## NaMnF4 (sodium manganese fluoride) [P2_1/c, no. 14]
hybrid DFT (HSE06) results
calculated least direct gap: 3.95 eV

## Y4Th3O12 (yttrium thorium oxide) [P1, no. 1]
DFT (r2SCAN) results
calculated least direct gap: 4.31 eV

## LaYO3 (lanthanum yttrium oxide) [Cm, no. 8]
hybrid DFT (HSE06) results
calculated least direct gap: 5.16 eV

## LiAlVF6 (lithium aluminum vanadium fluoride) [P-31c, no. 163]
r²SCAN+U results
calculated least direct gap: 3.98 eV

## KMnAsO4 [R-3, no. 148]
DFT (r2SCAN) results
calculated least direct gap: 2.28 eV

## Li3P [Fm-3m]
hybrid DFT (HSE06) results
calculated least direct gap: 4.17 eV

## Na2LiBe3As3 (sodium lithium beryllium arsenide) [P3m1, no. 156]
hybrid DFT (HSE06) results
calculated least direct gap: 2.06 eV

## YInSe3 (yttrium indium selenide) [R3m, no. 160]
hybrid DFT (HSE06) results
calculated least direct gap: 1.49 eV

## Li2NiFe2O5 (lithium nickel iron oxide) [Cmcm, no. 63]
r²SCAN+U results
calculated least direct gap: 2.29 eV

## AcOI [P4/nmm]
hybrid DFT (HSE06) results
calculated least direct gap: 4.78 eV

## Ag2SnBr6 (silver tin bromide) [R-3, no. 148]
r²SCAN+rVV10 results
calculated least direct gap: 1.46 eV

## Nd4O4Se3 [Amm2, no. 38]
r²SCAN+rVV10 results
remark: 4f levels left out
calculated least direct gap: 1.72 eV
experiment: band gap 1.87 eV (diffuse reflectance)

## In2ZrBr6 [P-31c], no spin
r²SCAN+rVV10 results
calculated least direct gap: 1.91 eV

## CaMgU2O8 (calcium magnesium uranium oxide) [C2/m, no. 12]
DFT (r2SCAN) results
calculated least direct gap: 2.11 eV

## Lu2Sn2O7 [Fd-3m]
hybrid DFT (HSE06) results
calculated least direct gap: 4.46 eV
calculated band gap with spin-orbit coupling: 4.44 eV
density: 8.50 g/cm³
energy above competing phases: -21 meV/atom

## K4NiGe4 (potassium nickel germanide) [I-4, no. 82]
hybrid DFT (HSE06) results
calculated least direct gap: 0.43 eV

## HoO(OH) [R3m, no. 160]
hybrid DFT (HSE06) results
remark: 4f levels left out
calculated least direct gap: 6.61 eV

## K2LiInF6 (potassium lithium indium fluoride) [P-3m1, no. 164]
PBE0 results
calculated least direct gap: 8.26 eV
density: 3.25 g/cm³
energy above competing phases: 71 meV/atom

## Ca-La-Bi compound Ca3LaBi3 [R3c, no. 161]
hybrid DFT (HSE06) results
calculated least direct gap: 0.91 eV

## ordered K0.5Li0.5F [C2/c, no. 15]
hybrid DFT (HSE06) results
calculated least direct gap: 8.67 eV

## NaFe2Mo3O12 [P-1]
r²SCAN+U results
calculated least direct gap: 0.63 eV

## KAg3Se2 (potassium silver selenide) [C2/m, no. 12]
hybrid DFT (HSE06) results
calculated least direct gap: 0.85 eV

## β-NaFeO2-type LiInSe2
hybrid DFT (HSE06) results
calculated least direct gap: 2.62 eV
experiment: band gap 2.86 eV

## ordered Cs1.5Na1.5Sb [P-4m2, no. 115]
hybrid DFT (HSE06) results
calculated least direct gap: 0.93 eV